{"formula": "tetragonal Ag3PSe4", "sg": "I-42m", "xc": "DFT-PBEsol", "average volume per atom [A^3/atom]": 24}
{"formula": "rhombohedral RbNbI6", "sg": "R-3", "xc": "DFT-PBEsol", "average volume per atom [A^3/atom]": 39}
{"formula": "monoclinic Sc2BiSbS4", "sg": "C2", "xc": "PET-OMAD-S (machine-learned potential)", "average volume per atom [A^3/atom]": 23}
{"formula": "zinc-blende CdS", "sg": "F-43m", "experimental value": "volume = 24.81 Å³/atom (diffraction)", "xc": "PBEsol+D3(BJ)", "average volume per atom [A^3/atom]": 24}
{"formula": "orthorhombic RbBaBr3", "sg": "Pmmn", "xc": "DFT-PBEsol", "average volume per atom [A^3/atom]": 39}
{"formula": "BaSr4SnS6", "sg": "C2/m", "xc": "PET-MAD-S 1.6 (machine-learned potential)", "average volume per atom [A^3/atom]": 28}
{"formula": "tetragonal CoNiCu", "sg": "P4mm", "xc": "EAM (force field)", "average volume per atom [A^3/atom]": 11}
{"formula": "monoclinic ZrSe2Cl2", "sg": "C2/m", "xc": "rev-vdW-DF2", "average volume per atom [A^3/atom]": 25}
{"formula": "hexagonal MgMoN2", "sg": "P6_3/mmc", "experimental value": "volume = 9.68 Å³/atom (298 K, diffraction)", "xc": "DFT-PBEsol", "average volume per atom [A^3/atom]": 10}
{"formula": "Mn4Co3CuZn8", "sg": "Fmmm", "xc": "SevenNet-0 (machine-learned potential)", "average volume per atom [A^3/atom]": 13}
{"formula": "rhombohedral ZnSn2Bi", "sg": "R3m", "xc": "DFT-PBEsol", "average volume per atom [A^3/atom]": 26}
{"formula": "Sn2Ge6S4TeSe3", "sg": "Cm", "xc": "DFT-PBEsol", "average volume per atom [A^3/atom]": 22}
{"formula": "monoclinic Sc4FeGa", "sg": "C2/c", "xc": "DFT (r2SCAN)", "average volume per atom [A^3/atom]": 21}
{"formula": "monoclinic LaPd4Al3", "sg": "C2/m", "xc": "DFT (r2SCAN)", "average volume per atom [A^3/atom]": 18}
{"formula": "Ta2WGe6", "sg": "C222", "xc": "DFT (r2SCAN)", "average volume per atom [A^3/atom]": 16}
{"formula": "orthorhombic GdYSc2O6", "sg": "Pmn2_1", "xc": "DFT-PBEsol", "average volume per atom [A^3/atom]": 12}
{"formula": "monoclinic LaY5As3P3", "sg": "Cm", "xc": "DFT-PBEsol", "average volume per atom [A^3/atom]": 24}
{"formula": "cubic SrY2O4 (strontium yttrate)", "sg": "Fd-3m", "experimental value": "SrY2O4 (Pnma): volume = 14.58 Å³/atom (diffraction)", "xc": "DFT (LDA)", "average volume per atom [A^3/atom]": 16}
{"formula": "trigonal Cd3HgTe4", "sg": "P3m1", "xc": "DFT-PBEsol", "average volume per atom [A^3/atom]": 34}
{"formula": "tetragonal Y3Rh2Ag", "sg": "P4/mmm", "xc": "DFT-PBEsol", "average volume per atom [A^3/atom]": 21}
{"formula": "cubic YRu4P12", "sg": "Im-3", "xc": "DFT-PBEsol", "average volume per atom [A^3/atom]": 15}
{"formula": "orthorhombic IrAsTe", "sg": "Pca2_1", "xc": "DFT-PBEsol", "average volume per atom [A^3/atom]": 20}
{"formula": "PdSnSe2", "sg": "R-3m", "xc": "DFT (r2SCAN)", "average volume per atom [A^3/atom]": 21}
{"formula": "orthorhombic BeZnS2", "sg": "Pmn2_1", "xc": "hybrid DFT (HSE06)", "average volume per atom [A^3/atom]": 17}